DFT results

SnPt2La [R-3m]
functional: DFT (PBEsol)
elastic stiffness constant C33: 106.5 GPa
elastic stiffness constant C44: 27.70 GPa
direction-averaged Drude plasma frequency: 5.527 eV
unscreened plasma energy in the basal plane: 6.117 eV
c-axis Drude plasma frequency: 4.098 eV
directionally averaged resistivity–mean free path product: 12.33 10⁻¹⁶ Ω m²

MgCs2H4 [I4/mmm]
functional: HSE06 hybrid DFT
volume: 19.8 A^3/atom
experimental value: MgCs2H4 (Pnma): volume = 23.59 Å³/atom (diffraction)